First-principles data

At the HSE level, Ru substituting for Hf in HfSiO4 (I41/amd) (1 in 8) (remark: doubtful: it includes the strain energy of another functional's geometry) shows a substitution energy of 10.99 eV.
According to PET-OMAD-S (machine-learned potential), ordered GaP<sub>0.4</sub>Sb<sub>0.6</sub> (R3m) has a cell volume per atom of 25.0 Å³/atom.
At the HSE level, CaCu3Si2Ge2O12 (C2/m) shows a B<sub>0</sub> of 257 GPa.
According to GGA-PBEsol, the (11-20) surface plane of KHoS<sub>2</sub> (R-3m) (6.0 Å thin film) (remark: not the ground state) has an EA of 3.81 eV.
At the HSE level, the (100) surface plane of HfPd<sub>2</sub>Cu (I4/mmm) (7.9 Å thin film) shows a workfunction of 4.12 eV.
At the r²SCAN+SOC level, a neutral C vacancy (next to 4 Nb and 2 Ta) in ordered Ta<sub>0.5</sub>Nb<sub>1.5</sub>C (Pmn2<sub>1</sub>) (24 atoms per supercell, pure elements as reference) shows a formation enthalpy of 3.35 eV.
According to GGA-PBEsol, the (100) surface plane of Pb<sub>4</sub>CdS<sub>5</sub> (Immm) (8.2 Å thin film) has an EA of 3.50 eV.
According to BEEF-vdW, the (10-10) surface plane of SrAu<sub>6</sub>Si (R-3m) (9.7 Å thin film) (remark: doubtful) has a density of states within about 0.2 eV of the Fermi energy of 0.355 states/eV per atom.
According to r²SCAN+rVV10, S substituting for O in Ti3Cu3O (Fd-3m) (1 in 4) (remark: doubtful: the average over energy may be far from the value at the Fermi level itself, and can even change the other way) has a density of states within about 0.4 eV of the Fermi energy of 0.855 states/eV per atom.
At the SevenNet-l3i5 (machine-learned potential) level, Zr2NiS4 (Cm) shows an E<sub>f</sub> of -1.35 eV/atom.
According to optB88-vdW, a neutral Ta vacancy in TaMoS4 (P1) (36-atom cell) has a density of states within about 0.4 eV of the Fermi energy of 0.504 states/eV per atom.
At the GGA-PBEsol level, a neutral In vacancy in ordered In<sub>0.25</sub>Ga<sub>0.75</sub>As<sub>0.5</sub>Sb<sub>0.5</sub> (C2) (32 atoms per supercell) shows a calculated energy gap between occupied and unoccupied states of 0.000 eV.
At the GAM level, the (10-10) surface of Ca2Ag (P-62m) (14.1 Å film) (remark: doubtful) shows a density of states within about 0.2 eV of the Fermi energy of 0.858 states/eV per atom.
At the r²SCAN level, neutral antisite Ni on the Ge sublattice in Ni<sub>3</sub>Ge (P6<sub>3</sub>/mmc) (24 atoms per supercell) shows a mean radial shift ⟨Δr⟩ of the defect's first neighbours (negative if inward) of -0.011 Å and a greatest distance moved by any host atom of 0.032 Å.
According to r²SCAN, SrHOI (C2/m) has a cell length a of 12.16 Å, a b lattice parameter of 4.410 Å and a cell length c of 7.543 Å.
According to GGA-PBEsol, the (10-10) surface of ZnSnF6 (R-3) (7.6 Å film) has an EA of 6.33 eV.
At the WC level, MnCoGe (P6<sub>3</sub>/mmc) shows a density of states within about 0.4 eV of the Fermi energy of 0.791 states/eV per atom, a spin polarization near the Fermi level of -11.38 % and a maximum atom-resolved spin moment of 2.414 μB. As measured, it has an ordered moment of 2.4 μB (hexagonal Ni2In-type, for Mn, NMR).
According to HSE, a neutral Ir vacancy (site 2 of 2) in Ir<sub>2</sub>Ni (Pnma) (24 atoms per supercell) has a density of states within about 0.4 eV of the Fermi energy of 0.927 states/eV per atom.
According to GGA-PBEsol, a neutral P interstitial in In6PAs3Sb2 (P-4m2) (24-atom cell, from the pure elements) has a formation enthalpy of 1.97 eV.
According to DFT-LDA, Cr substituting for Cu in Cu (Fm-3m) (1 in 27) (remark: doubtful) has a spin polarization near the Fermi level of -0.03 %.
According to rMS-RPBEl, the (100) surface plane of La<sub>5</sub>RuSe<sub>4</sub> (I4/m) (9.5 Å thin film) has a workfunction of 2.18 eV.
According to EV93, the (010) surface of In2B2As3Sb (Cm) (3.7 Å film) has a valence band maximum below the vacuum level of 4.54 eV.
According to r²SCAN+SOC, the (110) surface plane of SrSn<sub>4</sub> (Cmcm) (4.6 Å thin film) has a workfunction of 3.49 eV.
According to HSE, PbGe<sub>2</sub>F<sub>6</sub> (C2/m) has a calculated minimum vertical band gap of 4.629 eV and a direction-averaged hole mass m<sub>h</sub> (harmonic mean) of 1.327 m0.